Computed values

compound & space group & case & theory & remark & E_vac − E_VBM [eV] & measured \\
\hline
trigonal Al₆SbP₂As₃(101̄0) & No. 157 & t_film = 18.1 Å & LAK & - & 5.60 & - \\
Na2Te & - & (110) film, about 8 Å thick, with Ag for the outermost Na & PBE+D3(BJ) & - & 5.26 & - \\
α-quartz SiO₂(0001) & No. 154 & t_film = 7.3 Å & PBEsol & - & 8.49 & SiO2 (amorphous): ionisation energy = 9.4 eV \\
4H-SnS2 & P63mc & sheet, 2 layers & HSE06@PBE & - & 7.27 & SnS2 (P-3m1): ionisation energy = 6.44 eV (single crystal, 300 K, slight surface contamination, possible band bending, XPS) \\
zinc-blende SiGe(110) & - & slab thickness 3.9 Å, H-passivated & HSE06@PBE & - & 5.36 & - \\
trigonal In₃P₂Sb(112̄0) & No. 156 & t_film = 4.4 Å & PBE & - & 5.18 & - \\
β-Ga₂O₃(100) & No. 12 & t_film = 18.2 Å & PBE+D3 & - & 7.03 & - \\
SnO₂ & - & (001)-oriented slab, ~8 Å thick, outermost Sn replaced by Si & RPBE & - & 7.69 & - \\
zinc-blende GaP(110) & No. 216 & t_film = 7.7 Å & HSE06@PBE & - & 5.80 & ionisation energy = 6.01 eV ((110) face) \\
In3Ga5Se8 & - & sheet & PBE0@PBE & - & 6.75 & - \\
Ga₄TeSeS₂ & - & atomically thin sheet & LDA & doubtful & 5.37 & - \\
rhombohedral WSSe & No. 160 & atomically thin sheet, N = 3 layers & PBE+D3(BJ) & doubtful & 3.75 & - \\
BN & P-6m2 & sheet, 3 layers & LDA & - & 6.03 & - \\
rhombohedral Sn₅SeTe₄(112̄0) & No. 166 & t_film = 4.4 Å & r2SCAN & - & 4.73 & - \\
monoclinic GeSiN₂O(010) & No. 8 & t_film = 6.0 Å & PBEsol & - & 6.60 & - \\
orthorhombic HfPtS₂Se₂(110) & No. 44 & t_film = 15.8 Å & HSE06+D3(BJ)-ATM & - & 6.15 & - \\
InGa4Sb5 & R3m & (11-20) surface, 4.5 Å film & PBEsol & - & 4.79 & - \\
monoclinic ZrSnS₂Se₂ & No. 6 & atomically thin sheet, 1 monolayer & HSE03 & doubtful & 6.27 & - \\
hexagonal CdZnPF(112̄0) & No. 187 & t_film = 4.0 Å & LDA & - & 5.83 & - \\
monoclinic InGa₃P₂As₂(010) & No. 8 & t_film = 8.0 Å & revPBE+D3(BJ) & - & 4.99 & - \\
MnBi2Te4 & R-3m & sheet, 2 layers & PBE+D3(BJ) & - & 4.56 & - \\
gamma-GaSe & - & atomically thin sheet, N = 2 layers & HSE06@PBE & - & 5.86 & GaSe (P-6m2): ionisation energy = 5.4 eV (ultraviolet photoemission in ultrahigh vacuum) \\
Ga5P2As3 & R3m & (11-20) surface, 3.9 Å film & PBEsol+D3 & - & 5.27 & - \\
hexagonal diamond Si & P63/mmc & (11-20) surface, 3.8 Å film, hydrogen-capped & PBE0@PBE & - & 6.44 & - \\
AgCuAs2S2 & Pmn21 & (100) surface, 5.8 Å film & r2SCAN & - & 5.17 & - \\
orthorhombic Ag₂GeS₃(010) & No. 36 & t_film = 10.4 Å & HSE06 & - & 6.26 & - \\
hexagonal LiZnSb(112̄0) & No. 186 & t_film = 8.7 Å & r2SCAN & - & 4.12 & - \\
SnBiSbTe4 & - & sheet & HSE06@PBE & - & 5.16 & - \\
GeAsSe & - & Ge-site Al (AlGe) (site 2 of 2) in a sheet, 1 of 8 replaced & HSE03 & - & 5.92 & - \\
rhombohedral Al₅P₂As₃(112̄0) & No. 160 & t_film = 8.0 Å & rSCAN & - & 5.84 & - \\
NaLiAl2O4 & C2/m & (010) surface, 4.3 Å film & HSE06@PBE & - & 6.26 & - \\
rhombohedral In₂TeSe & No. 160 & atomically thin sheet, N = 3 layers & r2SCAN+D3(BJ) & doubtful & 4.99 & - \\